First-principles data

Crystal; Space group; System; Method; Remark; Result; measured
ordered Sn0.125Ge0.875; P3m1; +3% biaxial strain in the (0001) plane; GFN1-xTB (tight binding); -; "strain energy E_s 15.44 meV/atom; mean biaxial stress (tension positive) 3.188 GPa"; -
BaWSb2; I4/mmm; -; DFT (r2SCAN); doubtful; DOS near E_F (about ±0.2 eV) 0.352 states/eV per atom; -
In2Al2AsSb3; Imm2; -; DFT (PBE); -; E_f 0.0 eV per atom; -
Ta2VCN2; Amm2; -; PET-MAD-S 1.6 (machine-learned potential); -; atomic volume 11 Å3/atom; -
B2 TiPt; -; at 9 GPa; DFT (r2SCAN); -; atomic volume 15 Å3/atom; TiPt (Pm-3m) at ambient pressure: volume = 16.26 Å³/atom (diffraction)
SmNiFeGa2; I-4m2; -; MACE-MPA-0 (machine-learned potential); not the ground state; bulk modulus K 74 GPa; -
Mo3P; I-42m; -0.5% biaxial strain in the (001) plane; PET-OMAD-S (machine-learned potential); -; atomic volume 14 Å3/atom; unstrained Mo3P (I-42m): volume = 14.46 Å³/atom (173 K, diffraction)
Ni3Si; Pm-3m; at 2.5 GPa; revPBE; doubtful; DOS near E_F (about ±0.2 eV) 0.485 states/eV per atom; -
Ni3Au; Imm2; +0.5% biaxial strain in the (010) plane; DFT (PBEsol); -; "DOS near E_F (about ±0.2 eV) 1.682 states/eV per atom; average Fermi velocity 1.753 10⁵ m/s; spin polarisation in the vicinity of the Fermi level -76.05 %; largest on-site spin moment 0.561 μB; strain energy E_s 0.768 meV/atom; mean biaxial stress (tension positive) 1.767 GPa"; -
NiAs-type PtBi; -; -; DFT (PBEsol); -; atomic volume 23 Å3/atom; volume = 22.13 Å³/atom (diffraction)
SnGeSSe; Pm; -1.5% biaxial strain in the (001) plane; r2SCAN+rVV10; -; "lattice parameter a 4.447 angstrom; length of lattice vector b 3.817 angstrom; cell length c 11.21 angstrom; density 5.276 g/cc; average nearest-neighbour interatomic distance 2.547 angstrom; shortest center-to-vertex distance in the S coordination polyhedron 2.438 angstrom"; -
NbVO5; Pnma; +2.4% biaxial strain in the (001) plane; DFT (PBEsol); -; "strain energy E_s 8.835 meV/atom; mean biaxial stress (tension positive) 3.747 GPa"; -
GeTiO3; R-3; -; GW (G0W0@PBE); -; theoretical electronic band gap 2.7 eV; -
CsK2Ni2F9; P63/mmc; -; PBE+U; -; largest on-site spin moment 2.290 μB; -
BaLaTi2O6; Fm-3m; +2.25% shear strain between [001] and [110]; DFT-LDA; -; "DOS near E_F (about ±0.2 eV) 0.244 states/eV per atom; strain energy E_s 1.955 meV/atom; stress in shear 2.321 GPa"; -
YNbO4; P2_1; -; MACE-MPA-0 (machine-learned potential); -; atomic volume 13 Å3/atom; YNbO4 (C2/c): volume = 12.22 Å³/atom (diffraction)
wurtzite GaP; P6_3mc; -; DFT-LDA; -; "c33 200.6 GPa; c44 45.29 GPa; VRH Poisson's ratio 0.242; Vickers hardness predicted by an empirical model 8.423 GPa; polycrystalline longitudinal elastic wave velocity v_l 6.218 km/s; polycrystalline transverse sound velocity 3.626 km/s"; "GaP (F-43m): Poisson's ratio = 0.31 (single crystal), longitudinal speed of sound = 6.3 km/s, transverse speed of sound = 3.75 km/s; GaP (zincblende, F-43m): hardness = 940 kgf/mm²"
ordered Ba0.5Sr0.5Si2; P-3m1; -; DFT (PBE); -; atomic volume 25 Å3/atom; -
Pt2Si; Pnma; -; DFT-LDA; -; DOS near E_F (about ±0.4 eV) 0.161 states/eV per atom; -
ordered In0.5Al0.5N; P3m1; -; DFT (PBE); -; atomic volume 13 Å3/atom; -
GeSSe; -; nanosheet; hybrid DFT (HSE06); -; theoretical electronic band gap 0.8 eV; -
Cd2SSe; P-4m2; -; Stillinger-Weber (force field); -; bulk modulus K 57 GPa; -
NiCu2; I4/mmm; +0.8% biaxial strain in the (001) plane; PET-MAD-S 1.6 (machine-learned potential); -; "strain energy E_s 0.657 meV/atom; mean biaxial stress (tension positive) 1.133 GPa"; -
InGaAl2O6; R3; +1% biaxial strain in the (0001) plane, other dimensions held; DFT (PBE); -; theoretical minimum vertical band gap 2.767 eV; -